DFT results

r2SCAN meta-GGA gives Sc2RhCu (space group Fm-3m) a B0 of 121 GPa.
BEEF-vdW gives 4H-metallic silver (space group P63/mmc) an average volume per atom of 18.6 Å3/atom. In experiments on Ag (P63/mmc), the volume is 18.04 Å³/atom (diffraction).
PET-OMat-S (machine-learned potential) predicts that ordered PbSe0.5Te0.5 (space group P4/mmm) has an average volume per atom of 32.9 Å3/atom.
r2SCAN meta-GGA predicts that Rb2SnH5F (space group I4mm) (under uniaxial strain of +1.5% in the [100] direction) has an average volume per atom of 17.6 Å3/atom.
DFT-LDA gives Y2PdAu3Ga4 (space group P-4m2) (on the lattice of Y2PdCu3Ga4) a near-Fermi-level density of states (DOS, window half-width ≈ 0.2 eV) of 0.450 states/eV per atom.
v2-sregTM predicts that C15 PuPt2 has a magnetization M of 1.73 μB/atom.
DFT-LDA gives hexagonal Ge2Bi2Te5 ((0001)-plane biaxial strain: -1.6%) a computed smallest direct gap of 0.717 eV.
r2SCAN meta-GGA predicts that Mg3Cd2ZnTe6 (space group P3m1) (remark: without LO-TO splitting) has a top zone-centre optical mode of 281 cm⁻¹.
v2-sregTM predicts that ScIr2Cd (space group Fm-3m) (lattice parameters set to ScIr2In values) has a near-Fermi-level density of states (DOS, window half-width ≈ 0.2 eV) of 0.487 states/eV per atom and a ⟨vF⟩ of 6.500 10⁵ m/s.
PET-OMat-S (machine-learned potential) predicts that TiV3Cr8 (space group P-4m2) has a lowest optical phonon frequency at Γ (imaginary shown as negative) of 161.6 cm⁻¹.
DFT (PBEsol) gives InAlS3 (space group R3c) (+2% biaxial strain in the (0001) plane, other dimensions held) a lowest optical phonon frequency at Γ (imaginary shown as negative) of 83.96 cm⁻¹, an average ε∞ of 8.496 and a polarization-averaged long-wavelength refractive index of 2.915.
r2SCAN meta-GGA predicts that Sn2WMoTe8 (space group P3m1) (remark: doubtful: it includes the strain energy of another functional's geometry) has a formation energy of 0.00 eV/atom.
LAK predicts that SrCd3Au4 (space group P3m1) has a near-Fermi-level density of states (DOS, window half-width ≈ 0.2 eV) of 0.362 states/eV per atom.
DFT (PBEsol) gives lanthanum metal (La) (space group I4/mmm) a mass density of 6.793 g/cm3, a mean nearest-neighbour distance of 3.557 Å, a cell length a of 4.327 Å, a cell length c of 3.628 Å and an average of the 8 shortest interatomic distances from the La site of 3.557 Å. In experiments on La (hexagonal, P63/mmc), the density is 6.19 g/cm³ (298 K).
PBEsol+D3(BJ) gives AgIn3P2Te2 (space group P-4m2) a lowest optical phonon frequency at Γ (imaginary shown as negative) of 21.96 cm⁻¹.
r2SCAN meta-GGA gives Ni4S (space group I-42m) (on the lattice of Pd4S) a near-Fermi-level density of states (DOS, window half-width ≈ 0.4 eV) of 1.002 states/eV per atom, a spin polarization near the Fermi level of -79.74 % and a maximum atom-resolved spin moment of 0.592 μB.